First-principles data

Task: estimate the DFT-LDA result for Si4TaTi(100) surface (#51) (7.1-Å-thick slab).
Answer: surface energy 1.8 J/m²

Task: estimate the DFT (PBEsol) result for AlO3Sc(11-20) surface (#161) (7.7-Å-thick slab).
Answer: electron affinity 2.9 eV

Task: estimate the DFT (PBEsol) result for Cu5Ni(010) surface (#12) (15.1-Å-thick slab).
Answer: work function 4.5 eV

Q: What does PET-MAD-S 1.6+D3(BJ) (machine-learned potential) give for S5Se3Sn3Zr (#1)?
A: The formation energy is -0.8 eV per atom.

Task: estimate the HSE06@PBE result for Ga3AlAs3Sb (Cm).
Answer: computed smallest direct gap 1.046 eV

Q: What does DFT (PBEsol) give for Cl2ILi3(100) surface (#139) (11.6-Å-thick slab)?
A: The ionization potential is 5.1 eV.

Task: estimate the DFT (PBEsol) result for Y substituting for Sr in SrH2 (Fm-3m) (1 in 16).
Answer: computed widest gap near the Fermi level 0.346 eV and computed gap between filled and empty levels 0.000 eV

Q: What does SevenNet-l3i5 (machine-learned potential) give for M-O4TaY?
A: The volume is 13 Å³ per atom.
Experiment gives O4TaY (P2/c) a volume of 12.25 Å³/atom (diffraction).

Q: What does DFT-LDA give for a Mg substitutional on Cu (site 2 of 2) in Cu2S4SnZn (#82) (on 1 of 8 sublattice sites) (remark: doubtful: it includes the strain energy of another functional's geometry)?
A: The substitution energy is -1.4 eV.

Task: estimate the PET-OMAD-S+D3(BJ) (machine-learned potential) result for a 2D sheet of AgNO2 (#44) (5L).
Answer: cleavage energy 0.6 J/m²

Task: estimate the DFT (PBEsol) result for CoNi(11-20) surface (#166) (6.1-Å-thick slab).
Answer: work function 4.6 eV

Q: What does r2SCAN+rVV10 give for TiPtSTe3 (Pm) (remark: doubtful: it includes the strain energy of another functional's geometry)?
A: The formation energy is -0.7 eV per atom.